We ran r²SCAN+rVV10 on Cu4TeSe3 (#31) and found that its mass density is 6.16 g/cm^3, its formation energy ΔE_cp relative to the most competing phases is 38 meV per atom, its cohesive energy is 3.52 eV atom⁻¹ and its electronic DOS g(E_F) is 0.68 per eV per atom.
We ran r²SCAN, against HSE06's band edges on interstitial Br in Sr2Ga2O5 (Pbca) and found that its donor level below the CBM is 2.56 eV, its energy of the defect's acceptor level (E_VBM = 0) is 2.27 eV and its ionization energy of the deepest defect level, measured from the nearer band edge is 2.27 eV.
We ran r²SCAN on a (10-1) slab of lanthanum metaborate (#15) and found that its γ_surf is 0.50 J m-2.
When Ba7Sr8SbO2(O2)15 (P1) is calculated with r²SCAN0, the V/N is 15.4 Å³ per atom.
When interstitial Cu (Cu_i) in GeSi3 (#115) is calculated with r²SCAN, against HSE06's band edges, the donor level below the CBM is 0.16 eV and the ionization energy of the deepest defect level, measured from the nearer band edge is 0.16 eV.
When Bi4Te5Se (#8) is calculated with r²SCAN+rVV10, the lowest E_f (antisite pair) is 1.23 eV.
When La4Sb3S (#166) is calculated with r²SCAN, the V/N is 32.7 Å³ per atom.
We ran HSE on Ag2BeSiSe4 (Pc) and found that its theoretical electronic band gap is 2.53 eV.
When M'-YTaO4 (P2/c) is calculated with G0W0 with spin-orbit coupling, the theoretical electronic band gap is 6.28 eV. As measured, it has an optical gap of 5.1 eV (at an unstated temperature, from absorption and luminescence, on a powder).
When a (001) slab of Li3Cu2O4 (#12) is calculated with r²SCAN, the workfunction is 3.91 eV.
We ran r²SCAN+rVV10 on K2Tc3S6 (#15) and found that its bulk modulus B is 43 GPa.
When a Zn substitutional on Ga (Zn_Ga) in Ga7Te10 (#155) is calculated with r²SCAN+rVV10, against HSE06's band edges, the donor level below the CBM is 1.18 eV, the energy of the defect's acceptor level (E_VBM = 0) is 0.46 eV and the ionization energy of the deepest defect level, measured from the nearer band edge is 0.46 eV.